Simulation summary

DFT-PBEsol predicts that ordered Cd0.8Zn0.2Te (Cm) has a V/N of 33 Å³ per atom.
DFT-r2SCAN predicts that Mg3FeB8 (Cmmm) (+0.5% equibiaxial strain in (001)) has a net magnetization of 0.2 μB per atom.
rev-vdW-DF2 gives TiGeO4 (P21/c) (under uniaxial strain of -4.5% in the [100] direction) a strain energy of 13.15 meV atom⁻¹ and a σ_uniaxial (tensile > 0) of -8.937 GPa.
DFT (LDA) gives HgZnTe2 (R3m) (on the lattice of CdZnTe2) a frequency of the lowest Γ-point optical mode (negative values denote imaginary frequencies) of 27.71 cm⁻¹.
DFT-PBEsol gives Sc2InGaS6 (Cm) a unit-cell edge length a of 13.08 Å, a b-axis length of 3.746 Å, a cell parameter along the c axis of 9.043 Å, a ρ of 3.676 g/cm³, an avg. NN distance rNN of 2.394 Å and an interaxial angle β in the conventional cell of 107.8 deg.
vdW-DF-cx gives a sheet of SnNiBr4 (on the lattice of CoNiBr4) a net magnetization of 0.3 μB per atom.
HSE06@PBE gives YInAlN3 (Imm2) a calculated band gap of 2.5 eV.
PBE+D3(BJ) gives HfPtSe4 (P2/m) (remark: doubtful: the gap is so narrow that the bands may be crossed or inverted) a calculated band gap of 0.1 eV.
r2SCAN+D3(BJ)-ATM gives Nb3WO8 (C2/m) (-2.25% biaxial strain in (001), no Poisson relaxation) a DOS within ~0.4 eV of EF of 0.396 states/eV per atom.
DFT-PBE gives Cd2PbSSe2 (I-4m2) (remark: doubtful) a mean clamped-ion dielectric constant of 7.288 and an isotropically averaged refractive index n(λ → ∞) of 2.700.
DFT-r2SCAN gives Ti3C2Ge MAX phase a calculated band gap of 0.0 eV. In experiments on Ti3C2Ge (P63/mmc), the band gap is 0 eV (MAX phase, a metal, no gap).
DFT-PBEsol gives Li8VO6 (R-3) (+2% equibiaxial strain in (0001)) a max. atomic spin moment ms of 0.831 μ_B.
DFT-PBE predicts that Sr2TiNbO6 (I4/m) (+1% equibiaxial strain in (001)) has a V/N of 13 Å³ per atom.
optB88-vdW predicts that tantalum diselenide (Pa-3) has a S-wave velocity of the polycrystalline material of 2.102 km/s and a Debye temperature ΘD from the average sound velocity of 250.7 K. When TaSe2 (1T, commensurate CDW (star-of-David), triclinic AC stacking, P-1) is measured, the Debye temperature is 206 K (single crystal, calorimetric, specific heat).
DFT-PBEsol predicts that Li2Pt (P6/mmm) has a formation energy of -0.5 eV atom⁻¹.
PET-OMat-S (machine-learned potential) predicts that Ti2WMoAl12 (P4/mmm) has a frequency of the lowest Γ-point optical mode (negative values denote imaginary frequencies) of 72.27 cm⁻¹.
SevenNet-0 (machine-learned potential) gives Zr2NO (R-3m) a frequency of the lowest Γ-point optical mode (negative values denote imaginary frequencies) of 128.1 cm⁻¹.
DFT-PBE predicts that W2S3Te (Pmc21) (-3.6% uniaxial strain along [100]) (remark: doubtful) has an electron effective mass of 0.47 m_0.
DFT-PBEsol gives rock-salt niobium carbide (Fm-3m) (at a pressure of 1.5 GPa) a V/N of 11 Å³ per atom. In the lab, NbC (Fm-3m) at ambient pressure shows a volume of 11.16 Å³/atom (diffraction).
PBE+U predicts that BaCrSi2O7 (Cmcm) has a V/N of 14 Å³ per atom.
PBE+U predicts that NaFeSe2O8 (C2/m) has a formation energy of -1.4 eV atom⁻¹.
DFT-PBEsol gives CdMgSSe (P3m1) a frequency of the lowest Γ-point optical mode (negative values denote imaginary frequencies) of 47.74 cm⁻¹.
DFT-PBEsol predicts that Ga2GeSiO7 (Cm) (remark: doubtful) has a directionally averaged hole effective mass (harmonic mean) of 2.039 m_0.
DFT-PBEsol predicts that a sheet of In8Te2Se5S (+3% uniaxial strain in its plane, at right angles to a shortest lattice vector) has a unit-cell edge length a of 4.027 Å, a b-axis length of 14.42 Å, an avg. NN distance rNN of 2.657 Å, a vertical distance between the top and bottom atoms of 5.613 Å, a smallest first-neighbour distance of sulfur of 2.546 Å and a distance from S to its farthest first-shell neighbor of 2.555 Å.